{"compound": "ZrTaC₂", "space_group": "P4/mmm", "method": "LAK", "DOS near E_F (about ±0.2 eV) [states/eV per atom]": 0.263, "Fermi velocity averaged over the Fermi surface [10⁵ m/s]": 8.306}
{"compound": "HfWO₅", "space_group": "I4mm", "system": "cell parameters taken from TiWO₅", "method": "HSEsol", "theoretical E_g [eV]": 3.04}
{"compound": "Ti4AlC2Sb", "space_group": "P-6m2", "method": "PET-MAD-S 1.6 (machine-learned potential)", "polycrystalline shear modulus in the Voigt-Reuss-Hill approximation [GPa]": 94.75, "Hill-averaged Young's modulus [GPa]": 231.4, "elastic tensor component C11 [GPa]": 261.0, "elastic tensor component C12 [GPa]": 80.17, "elastic tensor component C13 [GPa]": 69.23, "elastic tensor component C33 [GPa]": 284.7}
{"compound": "CoNiSi2", "space_group": "Pmc21", "system": "at 9 GPa", "method": "GFN1-xTB (tight binding)", "mean atomic volume [Å3/atom]": 12.2}
{"compound": "ScInGa₂O₆", "space_group": "Cm", "system": "(001) biaxial strain, ε = +3%", "method": "PBEsol", "remark": "doubtful", "hole effective mass (harmonic mean over directions) [m_0]": 2.505}
{"compound": "BiTaO₄", "space_group": "I4₁/a", "method": "PBEsol", "mean atomic volume [Å3/atom]": 13.2, "observed": "BiTaO4 (Pnna): volume = 13.72 Å³/atom (diffraction)"}
{"compound": "NbSbI", "space_group": "P3m1", "method": "PBE+D3(BJ)", "DOS near E_F (about ±0.2 eV) [states/eV per atom]": 0.871, "Fermi velocity averaged over the Fermi surface [10⁵ m/s]": 3.411}
{"compound": "Sn₂GePb", "space_group": "Pmm2", "method": "PBEsol", "formation energy [eV atom⁻¹]": 0.15}
{"compound": "Hg5S3Te2", "space_group": "I-4m2", "method": "PBEsol+D3(BJ)", "formation energy [eV atom⁻¹]": -0.14}
{"compound": "B2 RuAl", "space_group": "Pm-3m", "method": "PBE", "lattice constant a [Å]": 3.004, "density ρ [g/cc]": 7.846, "average nearest-neighbor distance ⟨d_NN⟩ [Å]": 2.601, "shortest Ru–neighbor distance in the first coordination shell [Å]": 2.601, "maximum first-shell bond length around ruthenium [Å]": 2.601, "observed": "a = 2.992 Å (diffraction), density = 7.95 g/cm³ (B2)"}
{"compound": "MgZn₅O₆", "space_group": "P3m1", "system": "(101̄0) biaxial strain, ε = -0.8%", "method": "vdW-DF", "remark": "doubtful: the differences between the cells may be largely numerical noise or rounding", "hole effective mass (harmonic mean over directions) [m_0]": 0.732}
{"compound": "W3MoTe8", "space_group": "Pm", "system": "+2% biaxial strain in the (001) plane", "method": "PBE+D3(BJ)", "lattice constant a [Å]": 6.401, "unit-cell edge length b [Å]": 3.558, "c lattice constant [Å]": 13.23, "density ρ [g/cc]": 9.218, "average nearest-neighbor distance ⟨d_NN⟩ [Å]": 2.749, "shortest W–neighbor distance in the first coordination shell [Å]": 2.708}
{"compound": "BiAlO₃", "space_group": "R3m", "method": "PBE", "density ρ [g/cc]": 8.139, "average nearest-neighbor distance ⟨d_NN⟩ [Å]": 1.958, "lattice constant a [Å]": 5.427, "c lattice constant [Å]": 6.814, "Al-site bond length averaged over the 6 nearest neighbours [Å]": 1.943, "observed": "BiAlO3 (perovskite, R3c): density = 8.201 g/cm³ (from unit-cell volume)"}
{"compound": "CoCdSi₂As₂", "space_group": "R3m", "method": "PBEsol", "density ρ [g/cc]": 5.996, "average nearest-neighbor distance ⟨d_NN⟩ [Å]": 2.448, "lattice constant a [Å]": 3.781, "c lattice constant [Å]": 25.32, "Cd-site bond length averaged over the 8 nearest neighbours [Å]": 2.959}
{"compound": "Fe₆PtCu", "space_group": "P4/mmm", "method": "PET-OMat-S (machine-learned potential)", "mean atomic volume [Å3/atom]": 12.3}
{"compound": "Cd₅HgTe₆", "space_group": "P3m1", "method": "LDA", "lattice constant a [Å]": 4.523, "c lattice constant [Å]": 22.12, "density ρ [g/cc]": 6.474, "average nearest-neighbor distance ⟨d_NN⟩ [Å]": 2.766}
{"compound": "Ga₂AlN₃", "space_group": "Cm", "method": "MACE-MPA-0 (machine-learned potential)", "mean atomic volume [Å3/atom]": 11.4}
{"compound": "MgCd₂ZnO₄", "space_group": "P3m1", "method": "MACE-MPA-0 (machine-learned potential)", "compression modulus [GPa]": 99}
{"compound": "LiAlTe₂", "space_group": "R3̄m", "method": "PBE", "mean atomic volume [Å3/atom]": 24.7}
{"compound": "perovskite KZnF3", "space_group": "Pm-3m", "system": "+2% uniaxial strain along [001]", "method": "PBEsol", "strain energy per atom [meV/atom]": 1.447, "stress along the uniaxial loading direction (positive for tension) [GPa]": 1.999}
{"compound": "K₂MoO₄", "space_group": "Fd3̄m", "method": "PBE", "formation energy [eV atom⁻¹]": -2.17, "observed": "K2MoO4 (monoclinic, C2/m): formation enthalpy = -1499 kJ/mol"}
{"compound": "Ba₂ScBiO₆", "space_group": "P4/mmm", "method": "SevenNet-l3i5 (machine-learned potential)", "remark": "without LO-TO splitting", "maximum zone-center phonon frequency (no LO-TO splitting) [1/cm]": 570}
{"compound": "Zn₃SeTe₂", "space_group": "Cmc2₁", "method": "SevenNet-l3i5 (machine-learned potential)", "remark": "without LO-TO splitting", "maximum zone-center phonon frequency (no LO-TO splitting) [1/cm]": 194}
{"compound": "Cs₄NBr", "space_group": "P4̄3m", "method": "revPBE", "elastic tensor component C11 [GPa]": 5.47, "elastic tensor component C12 [GPa]": 5.55, "elastic tensor component C44 [GPa]": -19.42}